Simulation summary

Q: What does rev-vdW-DF2 give for MoReS2Te2 [P-6m2, No. 187]?
A: The mean density of states in a window of roughly ±0.2 eV centred on EF is 0.488 states/eV per atom.

Q: What does PBEsol give for the lead mercury tin sulfide Pb3HgSnS5 [I4mm, No. 107]?
A: The formation enthalpy is -0.42 eV/atom.

Task: estimate the PET-OMat-S (machine-learned potential) result for Cu2ZnGeTe4 [I-42m, No. 121] (ε_[001] = -1.5%, uniaxial).
Answer: volume 27.9 Å3/atom

Task: estimate the LDA result for the zirconium tin molybdenum sulfide Zr2SnMoS8 [P2/m, No. 10].
Answer: mean density of states in a window of roughly ±0.4 eV centred on EF 0.292 states/eV per atom

Task: estimate the GW (G0W0 from PBE) result for the tin hafnium oxide SnHfO4 [Cmmm, No. 65].
Answer: theoretical minimum direct band gap 3.962 eV

Q: What does SevenNet-0 (machine-learned potential) give for the zirconium nickel telluride Zr6NiTe2 [P-62m, No. 189] ((0001) biaxial strain, ε = +2.4%)?
A: The volume is 21.9 Å3/atom.

Task: estimate the HSEsol result for an atomically thin sheet of tin magnesium oxide SnMgO2 (uniaxial strain of +3% parallel to the shortest primitive vector, no Poisson relaxation) (remark: doubtful).
Answer: IP 4.52 eV

Q: What does RPBE give for an atomically thin sheet of HfSeTe (isotropic in-plane strain of +2.4%)?
A: The strain energy per atom is 10.99 meV atom⁻¹ and the avg. in-plane σ2D (tension > 0) is 1.622 N/m.

Experimentally, unstrained Bi3Se4 (R-3m) has a volume of 29.67 Å³/atom (diffraction).
Task: estimate the GFN1-xTB (tight binding) result for Bi3Se4 [R-3m] (-0.8% uniaxial strain along [1-100]).
Answer: volume 25.9 Å3/atom

Task: estimate the HSE06@PBE result for K2TaNbO6 [P4/mmm] (at 4 GPa).
Answer: theoretical minimum direct band gap 3.920 eV

Q: What does MACE-MPA-0 (machine-learned potential) give for the copper bismuth sulfide CuBiS3 [R-3c, No. 167] (at a pressure of 6 GPa)?
A: The volume is 18.9 Å3/atom.

Q: What does MACE-MPA-0 (machine-learned potential) give for CaCuOTe [Cmcm]?
A: The volume is 19.0 Å3/atom.

Q: What does PBE give for TiRh [P4/mmm] (+3.6% biaxial strain in the (001) plane, other dimensions held)?
A: The mean density of states in a window of roughly ±0.2 eV centred on EF is 1.371 states/eV per atom, the mean Fermi velocity ⟨vF⟩ is 3.233 10⁵ m/s, the strain energy per atom is 43.97 meV atom⁻¹ and the ⟨σ∥⟩ (tension positive) is 11.71 GPa.

When GeHfO4 (I41/a) is measured, the bulk modulus is 242 GPa (high-pressure angle-dispersive powder X-ray diffraction).
Task: estimate the PBE result for GeHfO4 [Cmmm, No. 65].
Answer: bulk modulus K 208 GPa

When unstrained AuCuSn2 (P-3m1) is measured, a = 4.26, c = 5.269 Å (single crystal, X-ray diffraction).
Task: estimate the PBEsol result for AuCuSn2 intermetallic [P-3m1, No. 164] ((10-10) biaxial strain, ε = -1.5%).
Answer: c 5.155 Å, density ρ 10.30 g cm⁻³, average nearest-neighbor distance ⟨dNN⟩ 2.646 Å, shortest Sn nearest-neighbour distance 2.714 Å, maximum first-shell bond length around tin 2.819 Å and lattice strain perpendicular to the (10-10) planes 1.960 %

Q: What does PBEsol give for B4PAs2Sb [R3m]?
A: The density ρ is 5.067 g cm⁻³, the average nearest-neighbor distance ⟨dNN⟩ is 2.046 Å, the a-axis length is 3.420 Å, the c is 33.57 Å and the mean bond length between the B site and its 4 nearest neighbours is 2.097 Å.

Experiment gives ZnSnP2 (I-42d) a band gap of 1.66 eV (298 K, direct).
Q: What does HSEsol give for ordered chalcopyrite ZnSnP2?
A: The theoretical minimum direct band gap is 1.628 eV.

Q: What does LDA+U give for Li3Ru3PdO8 [R-3m]?
A: The total magnetic moment per atom is 0.20 μB/atom.

Q: What does Stillinger-Weber (force field) give for HgZnS2 [P3m1] (+1.5% uniaxial strain along [11-20])?
A: The min. optical phonon freq. at Γ (imag. as negative) is 75.06 cm⁻¹.

Q: What does PBEsol give for MgLi2In intermetallic [Fm-3m, No. 225]?
A: The volume is 18.2 Å3/atom.

As measured, SnSSe (alloy, P-3m1) has a band gap of 1.59 eV (nanostructure, diffuse reflectance).
Q: What does PBE+D3(BJ) give for 1T-SnSSe ((0001) biaxial strain, ε = -0.5%)?
A: The theoretical energy gap is 0.78 eV.

Q: What does PBE give for ordered W0.25Mo0.75 [R-3m, No. 166]?
A: The mean density of states in a window of roughly ±0.2 eV centred on EF is 0.577 states/eV per atom and the mean Fermi velocity ⟨vF⟩ is 7.491 10⁵ m/s.

Q: What does PBE give for ordered ZnSe0.5Te0.5 [P3m1, No. 156]?
A: The hole conductivity effective mass (directional harmonic mean) is 0.194 m_e, the VRH shear modulus G is 23.44 GPa, the Hill-averaged Young's modulus is 60.53 GPa, the C11 is 81.35 GPa and the C12 is 35.21 GPa.

Task: estimate the PBEsol result for B4N3P [Cm, No. 8] (+1.5% biaxial strain parallel to (001), zero out-of-plane strain) (remark: without LO-TO splitting).
Answer: highest Γ-point phonon frequency 1058 cm⁻¹

Q: What does PBE give for the gold aluminum lead oxide Au2AlPbO4 [P-6m2, No. 187] ((0001) biaxial strain, ε = +2%)?
A: The volume is 14.6 Å3/atom.

As measured, unstrained HfSiO4 (amorphous) has a static permittivity of 11.
Q: What does PBE give for HfSiO4 [F-43m] (-1% biaxial strain in the (111) plane)?
A: The εs is 3.9.

Q: What does PBEsol give for Ga3PAs2 [P3m1, No. 156]?
A: The effective mass of electrons is 0.06 m_e.

Task: estimate the PBEsol result for ReCoSi2 [P21].
Answer: formation enthalpy -0.47 eV/atom

Task: estimate the PBE result for Zr3O [P6322] (+0.5% biaxial strain in the (10-10) plane) (remark: doubtful: the average over energy may be far from the value at the Fermi level itself, and can even change the other way).
Answer: mean density of states in a window of roughly ±0.2 eV centred on EF 0.704 states/eV per atom

Task: estimate the r²SCAN result for AgBi3 intermetallic [Pm-3m, No. 221] (remark: doubtful).
Answer: mean Fermi velocity ⟨vF⟩ 6.113 10⁵ m/s

Q: What does PBEsol give for NaLaRu2O6 [Imm2] (remark: doubtful)?
A: The formation enthalpy is -1.80 eV/atom.

Task: estimate the PBEsol result for Ga5AlN6 [Cm] (+2.4% biaxial strain in the (010) plane, other dimensions held).
Answer: average nearest-neighbor distance ⟨dNN⟩ 1.955 Å, shortest Al nearest-neighbour distance 1.926 Å and maximum first-shell bond length around aluminum 1.934 Å